crystal	symmetry	functional	result	observed
trigonal Ca5Ge5H2Br14	P3m1	vdW-DF-cx	calculated band gap 0.35 eV	-
tetragonal SrAuSn3	P4/nmm	r2SCAN meta-GGA	formation energy -0.41 eV/atom	-
rhombohedral HgTi2Si2N5	R-3m	r2SCAN+rVV10, from the optical spectrum	plasma energy of the free electrons 4.37 eV	-
TaIrGe	F-43m	the Wannier-Mott model (on r2SCAN's masses and permittivity)	binding energy of the exciton by the Wannier-Mott model 0.010 eV; radius of the exciton by the Wannier-Mott model 43.5 Å	-
triclinic BeCO3·H2O	P1	r2SCAN+rVV10	density 2.13 g/cm³; energy above competing phases 19 meV/atom; cohesive energy 5.15 eV/atom	-
rhombohedral Sc2RuZn3	R-3m	r2SCAN meta-GGA	calculated band gap 0.00 eV	-
rhombohedral BaInPF	R-3m	Slack's formula on r2SCAN's elastic constants	lattice thermal conductivity at 300 K by Slack's formula 5.2 W/(m K)	-
orthorhombic BiSBr	Pmmn	r2SCAN+rVV10	formation energy -0.54 eV/atom	BiSBr (Pnma): formation enthalpy -168.2 kJ/mol (powder, 298 K, decomposition pressure measurements)
rhombohedral Ca2Mg14Ag3	R-3m	GGA-PBEsol	magnetic moment 0.00 μB/atom	-
Sn4As3	R-3m	r2SCAN+rVV10	magnetic moment 0.00 μB/atom	-
hexagonal NaPd2Zn3	P6/mmm	GGA-PBEsol	phonon-limited resistivity at 300 K along the best direction 3.56 μΩ cm; ratio of the highest to the lowest resistivity by direction 3.88; resistivity at 300 K of a square wire 8 nm wide 11.8 μΩ cm	-
orthorhombic SnO	Pmc2_1	optB86b-vdW	formation energy -1.34 eV/atom	SnO (romarchite, P4/nmm): formation enthalpy -285.8 kJ/mol